Computed values

Nb3VO10 (Pm) was studied in GGA-PBEsol, where its m_e* equals 1.70 m₀.
Within PET-MAD-S 1.6 (machine-learned potential), Li2SnF6 (R3) (on the lattice of Li2PbF6) is found to have an arithmetic mean of the Voigt and Reuss shear moduli of 18.98 GPa, an E_Hill of 46.24 GPa, a second-order elastic constant C11 of 63.30 GPa, a second-order elastic constant C12 of 16.69 GPa, a second-order elastic constant C13 of 10.49 GPa and a second-order elastic constant C33 of 47.69 GPa.
Ir3CuAl3 (R3m) (-1.2% biaxial strain in the (10-10) plane) was studied in r²SCAN, where its volume equals 13.9 A^3/atom.
Mg2AuInS4 (Fmm2) was studied in PBE0, where its calculated energy band gap equals 2.87 eV.
Sc4RuPd2Zn (R-3m) was studied in HSE (remark: without LO-TO splitting), where its top zone-centre optical mode equals 258 cm⁻¹.
GaSbSe (Cm) (at 1 GPa) was studied in rev-vdW-DF2 (remark: doubtful), where its m_e* equals 0.57 m₀.
Within LC-ωPBE, GaAlSbAs (Pmm2) is found to have a calculated direct gap E_g,dir of 5.244 eV and a median photon energy hν for optical transitions of 8.737 eV.
Within GGA-PBEsol, Mg2Sn5S5Se2 (R3m) is found to have a volume of 22.8 A^3/atom.
Within GGA-PBEsol, LaCo2Ga2 (P4/nmm) is found to have a volume of 16.6 A^3/atom.
Within rev-vdW-DF2, Pd6Te (R-3m) is found to have an electronic density of states near the Fermi level (within about 0.2 eV) of 0.704 states/eV per atom.
Mg2ZnBN3 (P6_3/mmc) (-2.25% biaxial strain in the (0001) plane, other dimensions held) was studied in r²SCAN, where its m_e* equals 0.26 m₀.
Within PET-OMat-S (machine-learned potential), Nb2Ru5Ni (Pmmm) is found to have a ΔE_f of -0.14 eV per atom.
Within HSE, Pb3CdSeTe3 (Cm) is found to have a volume of 32.1 A^3/atom.
RhNiAl (Fmmm) was studied in r²SCAN (remark: doubtful: it includes the strain energy of another functional's geometry), where its ΔE_f equals -0.28 eV per atom.
In experiments on unstrained K2MoOCl5 (Pnma), the volume is 25.21 Å³/atom (diffraction). Within r²SCAN, K2MoOCl5 (I4mm) (-2% uniaxial strain along [100]) is found to have a volume of 25.4 A^3/atom.
Within HSE, Al7PAs2Sb4 (R3m) (at 2 GPa) is found to have a dilatation ΔV/V of -2.879 %.